r2SCAN meta-GGA predicts that the (110) surface of ZrGeTe4 [Cmc21] (7.7 Å film) has a CBM depth below vacuum of 4.4 eV.
GGA-PBEsol gives a two-dimensional structure of BP [P63/mmc, No. 194] (3 layers) a CBM depth below vacuum of 5.1 eV.
r2SCAN meta-GGA predicts that a Cu2InO4Sc(11-20) slab [P-3m1, No. 164] (4.9 Å film) has a CBM depth below vacuum of 3.6 eV.
HSE03 gives an AlB3Ga2N6(010) slab [Cm, No. 8] (8.6 Å film) (remark: doubtful: the cells may differ in a second way, such as a distortion that only some of them made, so their differences needn't come from the stated change) a CBM depth below vacuum of 2.8 eV.
GGA-PBE predicts that an AsGaInP(11-20) slab [R3m, No. 160] (8.3 Å film) has a CBM depth below vacuum of 3.9 eV.
GGA-PBEsol predicts that an ordered In0.25Ga0.75As(010) slab [Cm, No. 8] (4.1 Å film) has a CBM depth below vacuum of 3.7 eV.
r²SCAN+D3(BJ) gives a sheet of Sb2STe2 [R3m] (2 layers) (remark: doubtful) a CBM depth below vacuum of 3.8 eV.
PBE0@PBE gives a two-dimensional structure of Mo2S2SeTe (remark: doubtful) a CBM depth below vacuum of 3.0 eV.
HSE06@PBE gives a HgMgS3Zn(11-20) slab [P3m1, No. 156] (7.9 Å film) a CBM depth below vacuum of 3.9 eV.
HSE06@PBE gives the (110) surface of zinc-blende ZnSe [F-43m] (10.1 Å film) a CBM depth below vacuum of 3.8 eV. When it is measured, the electron affinity is 4.12 eV ((110) face, photoemission ionisation energy minus band gap).
GGA-PBEsol gives the (111) surface of PbF2 [Fm-3m] (13.6 Å film) a CBM depth below vacuum of 2.4 eV.
GGA-PBEsol predicts that a two-dimensional structure of Br2CoCrS2 has a CBM depth below vacuum of 5.7 eV.